We ran GGA-PBEsol on CsPbCl2Br perovskite (space group P4/mmm, No. 123) and found that its atomic volume is 37.1 Å³ per atom.
When SiGe7 (space group P-43m) is calculated with PET-OMat-S (machine-learned potential), the atomic volume is 23.4 Å³ per atom.
When ordered Na0.5K0.5Cl (space group P4/mmm, No. 123) is calculated with GGA-PBE, the atomic volume is 28.5 Å³ per atom.
When ordered Sn0.5Si0.5O2 (space group I4_1/a, No. 88) is calculated with SevenNet-0+D3(BJ) (machine-learned potential), the atomic volume is 9.9 Å³ per atom.
When Ge1 Si8 Sn3 (space group P1, No. 1) is calculated with GFN1-xTB (tight binding), the atomic volume is 24.2 Å³ per atom.
When ordered In0.5Ga0.5S (space group R3m, No. 160) is calculated with PBE+D3(BJ), the atomic volume is 23.8 Å³ per atom.
We ran SevenNet-0 (machine-learned potential) on FeB-type TiSi (space group Pnma, No. 62) and found that its atomic volume is 14.9 Å³ per atom.
We ran GGA-PBEsol on bcc W and found that its atomic volume is 15.7 Å³ per atom. Measurements on W (Im-3m) find a volume of 15.85 Å³/atom (298 K, diffraction).
When ordered Ga0.5Al0.5P (space group Cm, No. 8) is calculated with GFN1-xTB (tight binding), the atomic volume is 21.9 Å³ per atom.
We ran GGA-PBEsol on ordered ZnS0.75Se0.25 (space group Pmm2, No. 25) and found that its atomic volume is 20.0 Å³ per atom.
We ran PET-MAD-S 1.6 (machine-learned potential) on Nb5Se2S2 (space group C2/m) and found that its atomic volume is 18.0 Å³ per atom.
When Hf1 Y1 Zr2 (space group Pmm2, No. 25) is calculated with AM05, the atomic volume is 24.0 Å³ per atom.